Ti3GaO (Cmcm, orthorhombic) by DFT (LDA) -> formation energy -1.56 eV/atom
MgAl2Te4 (R-3m, rhombohedral) by rev-vdW-DF2 -> formation energy -0.54 eV/atom
double perovskite Ba2DySbO6 by DFT-r2SCAN -> formation energy -2.96 eV/atom
TiP-type HfAs (P63/mmc, hexagonal) by DFT-r2SCAN -> formation energy -1.15 eV/atom
Sr4Nb5O15 (C2/c, monoclinic) by DFT-r2SCAN -> formation energy -3.13 eV/atom
B15AsSe16 (Cm) by r2SCAN+D4 -> formation energy -0.13 eV/atom
Ag16Zn8TiSi7Se32 (I-4, tetragonal) by r2SCANh -> formation energy -0.55 eV/atom
Hf3P (P42/n, tetragonal), without spin polarization by DFT-r2SCAN -> formation energy -0.86 eV/atom
ScTaRu2 (Fm-3m) by DFT-PBEsol -> formation energy -0.60 eV/atom
Li4Ge2Si3O12 (R-3c) by DFT-r2SCAN -> formation energy -2.44 eV/atom
Cu8Cd3Sn4MoTe8Se8 (Imm2, orthorhombic) by r2SCANh -> formation energy -0.32 eV/atom
MgRh2Si (Fm-3m) by DFT-r2SCAN -> formation energy -0.80 eV/atom
Ti8Si (C2/m) by DFT-r2SCAN -> formation energy -0.15 eV/atom
Ca2P2Se6 (P21/c, monoclinic) by DFT-r2SCAN -> formation energy -1.06 eV/atom
Hf4CN3 (R-3m) by r2SCAN-L -> formation energy -1.61 eV/atom
selenium hexafluoride (R-3, rhombohedral) by optB86b-vdW -> formation energy -1.67 eV/atom
PbMg3Zn12Te16 (I-4m2, tetragonal) by HSEsol -> formation energy -0.61 eV/atom
LaCO (C2/m, monoclinic) by DFT-r2SCAN -> formation energy -2.13 eV/atom [lab value: formation enthalpy -1339 kJ/mol for La2O2C2, or -2.313 eV/atom (CO equilibrium pressure over La2O3 + C)]
Ti3GaH (Pm-3m, cubic) by DFT-r2SCAN -> formation energy -0.45 eV/atom
TmMn2O5 (Pbam) by r2SCAN+U -> formation energy -2.71 eV/atom
Lu2Zr2O7 (C2/m) by DFT-r2SCAN -> formation energy -3.68 eV/atom
LiNb2O5 (Cmcm) by DFT-r2SCAN -> formation energy -2.75 eV/atom
CdSn2As2 (R-3m, rhombohedral) by r2SCANh -> formation energy -0.07 eV/atom
NiTeO4 (P21/c, monoclinic) by r2SCAN+U -> formation energy -1.22 eV/atom
KBa7W8O32 (P1, triclinic) by B3LYP -> formation energy -2.79 eV/atom
Zr4CN3 (R-3m) by OFR2 -> formation energy -1.74 eV/atom
Li10Zn4O9 (P42/nmc) by DFT-r2SCAN -> formation energy -1.88 eV/atom
NbTe3 (Cmcm) by r2SCAN+rVV10 -> formation energy -0.42 eV/atom
Mn5Ga2Si (C2/m, monoclinic) by DFT-r2SCAN -> formation energy -0.18 eV/atom
Li2IrSi3 (P63/mmc, hexagonal) by DFT-r2SCAN -> formation energy -0.51 eV/atom
Ca2Ir (I4/mcm, tetragonal) by DFT-r2SCAN -> formation energy -0.32 eV/atom
NaAsS2 (R-3, rhombohedral) by r2SCAN+rVV10 -> formation energy -0.69 eV/atom